DFT results

rubidium telluride RbTe (P$\bar{6}$2m, #189), pressurized to 0.5 GPa by vdW-DF-C09 => calculated direct gap E$_{g}$,dir 0.916 eV
trigonal Se (P3221) by PBEsol => calculated direct gap E$_{g}$,dir 0.449 eV; vs measured: smallest direct gap 1.95 eV (at an unstated temperature)